crystal	space group	case	theory	remark	volume [Å³ per atom]	observed
monoclinic Al$_2$Ga$_{10}$V$_9$	C2/m, monoclinic	-	PBE	-	15.6	-
rock-salt TaC	Fm-3m	-	PBEsol	-	11.0	volume = 11.04 Å³/atom (diffraction)
tetragonal GeBiSbS$_4$	I$\bar{4}$m2, tetragonal	-	vdW-DF-cx	-	24.0	-
orthorhombic W$_6$Ti	Fmmm, orthorhombic	-1.2% biaxial strain parallel to (001)	PET-OMAD-S (machine-learned potential)	-	15.5	-
orthorhombic AlNi$_3$Fe$_3$Sb	Amm2, orthorhombic	+0.75% biaxial strain parallel to (001)	SevenNet-l3i5 (machine-learned potential)	-	12.7	-
MgHgO2	P3m1	-	LDA	-	13.9	-
orthorhombic Cu$_3$Ni$_3$Sb$_2$	Pmm2, orthorhombic	-	LDA	-	12.9	-
NiAs-type molybdenum mononitride	-	-	LDA	-	9.7	MoN (P63mc): volume = 10.01 Å³/atom (diffraction)
Zn4GeSiO8	I-4	+1.5% uniaxial strain along [001]	PBEsol	-	11.7	-
monoclinic ordered Sn$_{0.5}$Ge$_{0.5}$Si$_2$N$_4$	Pm, monoclinic	-	PBE	-	11.9	-
Ni3GeSi2	Pmm2	-1% biaxial strain in the (001) plane	MACE-MPA-0 (machine-learned potential)	-	11.9	-
InI3	P21/c	-1.5% biaxial strain in the (001) plane	PET-MAD-S 1.6+D3(BJ) (machine-learned potential)	-	42.2	-
monoclinic PtRuGeSi	P2$_1$, monoclinic	-0.75% biaxial strain parallel to (010)	MACE-MPA-0+D3(BJ) (machine-learned potential)	-	13.8	-
rhombohedral Lu$_2$YLaO$_6$	R32, rhombohedral	P = 8 GPa	MACE-MPA-0 (machine-learned potential)	-	13.7	-
orthorhombic potassium monofluorophosphate (K$_2$PO$_3$F)	Pnma, orthorhombic	ε_[100] = +2.4%, uniaxial	r²SCAN	-	16.3	unstrained K2PO3F (Pnma): volume = 16.29 Å³/atom (diffraction)
cubic MgCu	Pm$\bar{3}$m, cubic	-	PBEsol	-	15.0	-
Zr2InC MAX phase	P63/mmc	+1% biaxial strain in the (0001) plane	PBEsol	-	18.2	-
rhombohedral molybdenum disulfide	-	+1.5% biaxial strain parallel to (0001)	MACE-MPA-0+D3(BJ) (machine-learned potential)	-	17.9	unstrained MoS2 (R3m): volume = 17.68 Å³/atom (diffraction)
rhombohedral ZnPbI$_4$	R$\bar{3}$m, rhombohedral	-	LDA	-	34.3	-
rhombohedral ordered AlAs$_{0.5}$Sb$_{0.5}$	R3m, rhombohedral	-	PBE	-	26.7	-
orthorhombic Bi$_9$Co$_4$Y$_{11}$	Cmmm, orthorhombic	-	PBE	-	25.7	-
tetragonal MgPb$_3$O$_4$	P4/mmm, tetragonal	-	LDA	-	15.9	-
orthorhombic Mo$_2$WTaS$_8$	Imm2, orthorhombic	-	r²SCAN+D3(BJ)	-	18.2	-
monoclinic FeCdSSe	Cm, monoclinic	-	SevenNet-l3i5 (machine-learned potential)	doubtful	24.7	-